According to r²SCAN, tetragonal Cu$_3$CoCrSe$_4$ (space group P-42m) has a ΔH$_f$ of -0.2 eV/atom.
At the HSE06 level, LiLa2SbO6 (space group P21/c) shows a calculated direct gap E$_g$^dir of 6.35 eV, a crystal density of 6.47 g/cm^3 and an energy above the convex hull of competing phases of -4 meV atom⁻¹.
According to HSE06, Ge2As2Te5 (space group P-3m1) has a calculated band gap of 0.5 eV.
At the r²SCAN level, orthorhombic ZnSnNCl (space group Pna2$_1$) shows a crystal density of 5.00 g/cm^3 and a cohesive energy of 3.11 eV/atom.
At the PBE level, tetragonal Np$_3$Zr$_3$Ru$_4$Bi$_2$ (space group P4/mmm) shows a crystal density of 11.81 g/cm^3, an energy above the convex hull of competing phases of 69 meV atom⁻¹, a cohesive energy of 5.79 eV/atom and a total density of states (TDOS) at E$_F$ of 1.60 per eV per atom.
According to r2SCAN+rVV10, K2BiF5 (space group Pnma) has a net magnetic moment μ of 0.0 μ_B/atom.
At the r²SCAN level, TbAu2In (space group Fm-3m, no. 225) shows a crystal density of 13.20 g/cm^3 and a total density of states (TDOS) at E$_F$ of 0.38 per eV per atom.
According to r²SCAN, eitelite Na$_2$Mg(CO$_3$)$_2$ has a crystal density of 2.77 g/cm^3 and a cohesive energy of 5.32 eV/atom. Measurements on it find a density of 2.729 g/cm³ (288 K).
According to r²SCAN, orthorhombic LuAcS$_3$ (space group Pnma) has a ΔH$_f$ of -2.4 eV/atom.
According to r2SCAN+rVV10, Gd2SnS5 (space group Pbam) has a net magnetic moment μ of 0.0 μ_B/atom.
According to r²SCAN, rhombohedral vanadium pentoxide (space group R-3m) has a calculated direct gap E$_g$^dir of 2.34 eV. As measured, V2O5 (Pmmn) has a smallest direct gap of 2.3 eV (powder, diffuse reflectance).
At the r²SCAN level, NaGeReO6 (space group P312) shows a calculated band gap of 1.9 eV.
At the PBEsol level, Ca2MnCoH8 (space group Amm2) shows a volume per atom of 8 A^3/atom.
According to r²SCAN, Y2Co17 (space group P63/mmc) has a ΔH$_f$ of -0.1 eV/atom.
At the r2SCAN+U level, orthorhombic NaV$_2$F$_5$ (space group Imm2) shows a degree of spin polarisation of a current flowing in the best direction of 0.0 %, a maximum altermagnetic spin splitting of 0.00 eV, a mean altermagnetic spin-splitting energy ⟨ΔE⟩ of 0.000 eV and an energy gain of the most stable altermagnetic configuration over the lowest non-altermagnetic one of -6.8 meV per magnetic atom.
At the r2SCAN+U level, AgMn(SO4)2 (space group C2/m) shows a ΔH$_f$ of -1.5 eV/atom.